Calculated properties

AlB2-type HfB2 (P6/mmm) by r²SCAN (remark: without LO-TO splitting) => highest zone-center phonon 816 cm⁻¹
PbSi7C8 (P3m1) by GFN1-xTB (tight binding) => hole mass (harmonic mean over directions) 1.560 m_e
PtSiCSn (P3m1), at 9 GPa by LDA => theoretical band gap 0.00 eV
PbHgBr4, sheet by PBE+D3(BJ) (remark: doubtful: it includes the strain energy of another functional's geometry) => formation energy -0.80 eV per atom
CsCl-type MgAg, P = 8 GPa by MACE-MPA-0 (machine-learned potential) => volume 16.6 Å³ per atom; vs experimental value: MgAg (Pm-3m) at ambient pressure: volume 18.16 Å³/atom (diffraction)
ordered NiSi0.5Ge0.5 (Pmc2_1), uniaxial ε_[010] = -2.25%, ε_⊥ = 0 by GGA-PBE => theoretical band gap 0.00 eV
Ba2ZrPbO6 (barium zirconium lead oxide) (P4/mmm), [110] axis strained uniaxially by -2% by GGA-PBEsol => energy relative to the unstrained cell 4.050 meV/atom, uniaxial stress, positive in tension -4.123 GPa
Pb2SnTiO6 (lead tin titanium oxide) (Amm2), -1% (001) biaxial strain by GGA-PBEsol => volume 13.1 Å³ per atom
ordered W0.5Mo0.5N (P3m1) by GGA-PBEsol => density of states within about 0.4 eV of the Fermi level 0.399 states/eV per atom
Sr2ZrSnO6 (strontium zirconium tin oxide) (Amm2) by r²SCAN (remark: doubtful) => formation energy -3.01 eV per atom
Ni3Sn2Sb2 (nickel tin antimonide) (C2/m), uniaxial ε_[001] = +3%, ε_⊥ = 0 by LDA => density of states within about 0.2 eV of the Fermi level 0.422 states/eV per atom, energy relative to the unstrained cell 8.253 meV/atom, uniaxial stress, positive in tension 4.851 GPa
NiZnGa2 intermetallic (P-3m1) by PET-OMat-S (machine-learned potential) => shear modulus (Hill average) 10.39 GPa, Young's modulus (Hill average) 28.62 GPa, elastic constant C11 44.54 GPa, elastic constant C12 17.13 GPa, elastic constant C13 57.10 GPa, elastic constant C33 154.7 GPa
LiAlH4 (P-43m), +0.75% biaxial strain in the (110) plane by rSCAN => theoretical smallest direct gap 5.812 eV
AuCu3Sn4 (C2), +1% biaxial strain in the (001) plane by r²SCAN => lattice constant a 11.21 Å, lattice constant b 7.368 Å, lattice constant c 8.337 Å, density 8.992 g/cm³, mean distance to the nearest neighbour 2.618 Å, shortest distance from Au to its first shell of neighbours 2.642 Å
Fe2CoNiB2 (iron cobalt nickel boride) (Fmm2) by LDA => lattice constant a 4.099 Å, lattice constant b 6.843 Å, lattice constant c 7.044 Å, density 8.435 g/cm³, mean distance to the nearest neighbour 2.082 Å, shortest distance from Fe to its first shell of neighbours 2.116 Å
MnFe2NiB2 (Cmm2) by SevenNet-l3i5 (machine-learned potential) (remark: without LO-TO splitting) => highest zone-center phonon 558 cm⁻¹